First-principles data

* RhTe2 (No. 164): DFT (LDA) volume 22.9 Å³ per atom [experimental value: RhTe2 (Pa-3): volume = 22.27 Å³/atom (diffraction)]
* Ba6Mg11F34 (No. 2): DFT-r2SCAN bulk modulus 67 GPa
* MgBeSn2P4 (No. 82): DFT-r2SCAN net moment 0.00 μB per atom
* NH4Na2Tl3Be2InAlF14 (P1): r²SCAN+rVV10 volume 12.5 Å³ per atom
* SrCa3O4 (No. 221): DFT-HSE06 calculated least direct gap 5.02 eV
* Ag2HgP8 (No. 14): DFT-r2SCAN volume 20.2 Å³ per atom
* Nd3ScBi5 (10-10) (No. 193): r²SCAN+rVV10 work function 3.88 eV
* Cu2GeO3 (No. 15): DFT-HSE06 calculated band gap 1.63 eV
* LaSnSbO6 (No. 149): DD-r²SCANH with spin-orbit coupling calculated band gap 6.35 eV
* SbTe4 (No. 11): rev-vdW-DF2 net moment 0.00 μB per atom
* Cs3Cu5O4 (No. 14): r²SCAN+U bulk modulus 23 GPa
* NiPdO3 (C2/m): r²SCAN+U calculated band gap 0.68 eV
* SrCa2Zn4ON4 (No. 160): DFT-r2SCAN bulk modulus 126 GPa
* CdZnIn4Sn2As8 (No. 5): DFT-HSE06 calculated band gap 0.29 eV
* YRhN2 (R-3m), temperature: 300: Boltzmann equation in r²SCAN mean lattice thermal conductivity at 300 K by the Boltzmann equation in r2SCAN 49.34 W/(m K), lattice thermal conductivity in its worst direction at 300 K by the Boltzmann equation in r2SCAN 30.17 W/(m K), ratio of the best direction's lattice thermal conductivity to the worst's at 300 K by the Boltzmann equation in r2SCAN 1.95, mean width of the phonons, as a share of their frequency, at 300 K by the Boltzmann equation in r2SCAN 0.56 %, share of the lattice thermal conductivity that is tunnelling between modes at 300 K by the Boltzmann equation in r2SCAN 0.28 %
* alpha-Al2O3 (No. 167): DD-RSH-CAM calculated band gap 10.06 eV [experimental value: band gap = 8.8 eV (α, 300 K)]